Computed values

Calculations on ZnPtNiSc (F-43m) with r²SCAN yield a mean atomic volume of 14.7 Å^3/atom.
Calculations on VSnMg2O6 (P1) with r2SCAN+U yield a mean atomic volume of 10.5 Å^3/atom.
Calculations on Zn4Pd3Rh (Pmmm) with r²SCAN yield a mean atomic volume of 13.7 Å^3/atom.
With r2SCAN+U+rVV10, we obtain for Fe2SrCl8 (C2/c) a mean atomic volume of 27.8 Å^3/atom.
Calculations on Zr3Pd12Ag (P4/mmm) with r²SCAN yield a mean atomic volume of 15.9 Å^3/atom.
Calculations on Zn6Pd5Ca3 (Pmmn) with r²SCAN yield a mean atomic volume of 18.0 Å^3/atom.
In the lab, FeRb2F5 (Pnma) shows a volume of 16.48 Å³/atom (diffraction). Calculations on FeRb2F5 (Pnma) with r2SCAN+U yield a mean atomic volume of 16.4 Å^3/atom.
Calculations on InAu5Zr6 (Immm) with r²SCAN yield a mean atomic volume of 20.0 Å^3/atom.
With r²SCAN, we obtain for alpha-cesium fluorosulfinate (Pnma) a mean atomic volume of 21.1 Å^3/atom.
Calculations on iron trihydride (Pm-3m) with r²SCAN yield a mean atomic volume of 4.7 Å^3/atom.
With r²SCAN, we obtain for Nb2PuK3O9 (P-3m1) a mean atomic volume of 13.6 Å^3/atom.
With r2SCAN+U+rVV10, we obtain for V3OF11 (P1) a mean atomic volume of 12.1 Å^3/atom.
Calculations on GaCuZrGe (P4/nmm) with r²SCAN yield a mean atomic volume of 16.5 Å^3/atom.
With r²SCAN, we obtain for Al2Pd3Mg2 (R-3m) a mean atomic volume of 16.3 Å^3/atom.
Calculations on MnCd3Te4 (Pmm2) with r2SCAN+rVV10 yield a mean atomic volume of 33.6 Å^3/atom.
With r2SCAN+U, we obtain for CuCeRb2F8 (P-1) a mean atomic volume of 16.4 Å^3/atom.
Calculations on Ga2ZnAu8 (P-1) with r²SCAN yield a mean atomic volume of 17.4 Å^3/atom.
With r²SCAN, we obtain for Ni2Zr3Ge4 (C2/m) a mean atomic volume of 16.4 Å^3/atom.
With r²SCAN, we obtain for FePd12Al3 (P4/mmm) a mean atomic volume of 14.5 Å^3/atom.
Calculations on Ir2Zr2Mg (P4/mbm) with r²SCAN yield a mean atomic volume of 19.0 Å^3/atom.
With r2SCAN+rVV10, we obtain for C12H8MnN8 (P2_1) a mean atomic volume of 10.4 Å^3/atom.
With r²SCAN, we obtain for SrPt6Au6 (Immm) a mean atomic volume of 18.1 Å^3/atom.
With r2SCAN+rVV10, we obtain for In2NaRbBr8 (I-4m2) a mean atomic volume of 38.9 Å^3/atom.
With r²SCAN, we obtain for Mo3ZrRb2O12 (C2/c) a mean atomic volume of 18.4 Å^3/atom.